Calculated properties

Formula & Symmetry & System & Functional & Remark & Result & measured \\
\hline
TiRu$_2$In & Fm$\bar{3}$m & - & RPA@r2SCAN & - & formation energy from the elements -0.40 eV/atom & - \\
ScIr$_2$RhB$_2$ & Cmmm & - & DFT-PBEsol & - & K$_0$ 262 GPa & - \\
Ni3Sn-type Ni$_3$In & - & +4.5% biaxial strain parallel to (11$\bar{2}$0), zero out-of-plane strain & HISS & - & electronic density of states near the Fermi level (within about 0.2 eV) 0.320 states/eV per atom; spin polarization near the Fermi level -15.30 %; maximum local spin moment 0.943 μB & - \\
LuGaSe$_2$ & R$\bar{3}$m & - & SCAN & - & calculated smallest direct gap 1.688 eV & - \\
Al$_2$H$_5$F & C2 & - & RPA@r2SCAN & - & formation energy from the elements -0.69 eV/atom & - \\
AlB$_3$N$_4$ & P$\bar{4}$3m & uniaxially strained by -1.5% along [110] & DFT-PBEsol & - & volume 6.9 Å³ per atom & - \\
SnTiTe4 & P2/m & at 1.5 GPa & BEEF-vdW & - & calculated bandgap energy 0.00 eV & - \\
AlIn3NP3 & Cm & +2.4% shear strain between [100] and [010] & GFN1-xTB (tight binding) & without LO-TO splitting & highest-frequency Γ mode without LO–TO splitting 524 cm⁻¹ & - \\
Sc$_2$N & P6$_3$mc & - & DFT-r2SCAN & - & volume 16.1 Å³ per atom & - \\
Bi$_4$Te$_4$SeS & P2/m & - & SCAN+rVV10 & - & volume 32.1 Å³ per atom & - \\
BaSrC$_2$O$_6$ & P2$_1$/m & - & DFT-r2SCAN & - & electron effective mass 0.81 m₀ & - \\
ZrSi2-type HfSi$_2$ & - & - & PET-OMAD-S (machine-learned potential) & without LO-TO splitting & highest-frequency Γ mode without LO–TO splitting 438 cm⁻¹ & - \\
Ga$_2$SiSe & I$\bar{4}$2d & +1% biaxial strain parallel to (100), zero out-of-plane strain & r2SCAN+D3(BJ) & - & average ε$_∞$ 11.18; orientationally averaged refractive index in the long-wavelength limit 3.343 & - \\
Cr$_2$Ni & Fmmm & cell parameters taken from Nb$_2$Ni & DFT-r2SCAN & - & mean distance to the closest neighbouring atom 2.715 Å; Cr-site bond length averaged over the 12 nearest neighbours 2.808 Å & - \\
AlNb$_4$ & I4/m & cell parameters taken from AlW$_4$ & optB86b-vdW & - & electronic density of states near the Fermi level (within about 0.2 eV) 1.001 states/eV per atom & - \\
MgZnSe2 & Pmn21 & - & DFT-PBEsol & - & static dielectric constant ε$_0$ 13.4 & - \\
ScVN$_2$ & R$\bar{3}$m & - & DFT-HSE06 & without LO-TO splitting & highest-frequency Γ mode without LO–TO splitting 674 cm⁻¹ & - \\
BiSc₂NaO₆ & R3 & - & TM & - & formation energy from the elements -2.41 eV/atom & - \\
SrAgO$_2$ & P4/mmm & uniaxially strained by +1.6% along [001] & DFT (LDA) & - & volume 14.3 Å³ per atom & - \\
BeZnSeTe & R3m & - & DFT-PBEsol & - & volume 22.2 Å³ per atom & - \\
ordered Zn$_{0.5}$Mg$_{0.5}$ & R$\bar{3}$m & - & DFT-PBEsol & without LO-TO splitting & highest-frequency Γ mode without LO–TO splitting 251 cm⁻¹ & - \\
La$_2$SSe$_2$ & Immm & - & DFT-PBEsol & - & isotropic shear modulus μ (Hill approximation) 13.43 GPa; Young's modulus E in the Hill approximation 36.66 GPa; Poisson's ratio (Hill) 0.364; speed of sound (longitudinal, polycrystalline) 3.637 km/s; isotropic aggregate V$_S$ 1.679 km/s & - \\
LiO$_2$Cl & Cmcm & at p = 3 GPa & HSE06+D3 & - & volume 12.4 Å³ per atom & LiO2Cl (P42/ncm) at ambient pressure: volume = 14.35 Å³/atom (293 K, diffraction) \\
Mg$_3$BN$_3$ & P4/mmm & +2.4% axial strain along [110] at fixed cross-section & M06 & - & calculated smallest direct gap 2.485 eV & - \\
Cd$_4$Hg$_2$Se$_2$Te$_3$S & C2 & - & DFT-PBEsol & doubtful: it relaxed to a cell whose proportions differ from the given one's by over 8% & formation energy from the elements -0.35 eV/atom & - \\
Zr$_3$O$_2$S & P6$_3$/mmc & - & DFT-PBEsol & - & electronic density of states near the Fermi level (within about 0.4 eV) 0.491 states/eV per atom; isotropic shear modulus μ (Hill approximation) 81.76 GPa; Young's modulus E in the Hill approximation 214.9 GPa; elastic stiffness constant C$_{11}$ 261.0 GPa; elastic stiffness constant C$_{12}$ 160.6 GPa; elastic stiffness constant C$_{13}$ 149.6 GPa & - \\
Cu2CdGeSe3Te & Cm & -1% uniaxial strain along [010] & DFT (LDA) & - & calculated bandgap energy 0.00 eV & - \\
HfZr3CN3 & Pm-3m & - & DFT-r2SCAN & - & a-axis lattice constant 4.599 Å; D$_{calc}$ 8.640 g cm⁻³; mean distance to the closest neighbouring atom 2.300 Å & - \\
RbInSe & Cmcm & - & DFT (LDA) & - & lowest ω$_{opt}$(Γ) (< 0 if imaginary) 42.84 cm⁻¹ & - \\
SrAs$_2$S$_4$ & P1 & - & PET-OMAD-S (machine-learned potential) & - & volume 25.0 Å³ per atom & - \\
Ca2InSbO6 & C2/m & +1.6% biaxial strain in the (100) plane & DFT-PBEsol & - & strain energy 5.719 meV/atom; direction-averaged in-plane stress σ$_{ip}$ (positive for tension) 4.443 GPa & - \\
Hg4OTe3 & P3m1 & - & DFT-HSE06 & - & formation energy from the elements -0.10 eV/atom & - \\